First-principles data

PBEsol run on trisilver arsenide in P6₃cm, (0001) in-plane biaxial strain of +4.5% finished: theoretical bandgap energy = 0.00 eV
PBEsol run on B-vanadia in C2/c finished: theoretical bandgap energy = 1.26 eV; vs experiment: V2O5 (Pmmn): band gap 2.06 eV (powder, diffuse reflectance)
GW (G0W0@PBE) run on wurtzite MgO in P63mc finished: theoretical bandgap energy = 5.72 eV; vs experiment: MgO (Fm-3m): band gap 7.6 eV
HSE06@PBE run on Zn2Ge2AsP3 in C2, at 6 GPa finished: theoretical bandgap energy = 1.72 eV
GW (G0W0@PBEsol) run on ferroelectric lithium metaniobate in R3c, under uniaxial strain of -3% in the [11̄00] direction finished: theoretical bandgap energy = 5.16 eV; vs experiment: unstrained LiNbO3 (R3c): optical gap 3.81 eV (optical absorption)
PBE run on PbSi2 in P3m1, on the lattice of SnSi2 finished: theoretical bandgap energy = 0.00 eV
HSE06 run on Al₂NP in P6̄m2 finished: theoretical bandgap energy = 1.28 eV
HSE06@PBE run on CdPb2ZnO4 in P4mm, at 3 GPa finished: theoretical bandgap energy = 1.44 eV
PBE0@PBE run on ordered Ta₀.₅Nb₀.₅SbO₅ in Pm, (100) in-plane biaxial strain of +1.5% finished: theoretical bandgap energy = 3.51 eV
PBEsol run on Ni₃PdGeSi₃ in Pm, (100) in-plane biaxial strain of -1.5% finished: theoretical bandgap energy = 0.00 eV
PBE run on SnCO4 in Cc, +2% biaxial strain in the (001) plane finished: theoretical bandgap energy = 2.33 eV
PBE0@PBE run on ruthenium diselenide in Pnnm finished: theoretical bandgap energy = 1.88 eV; vs experiment: RuSe2 (Pa-3): optical gap 1.0 eV (298 K)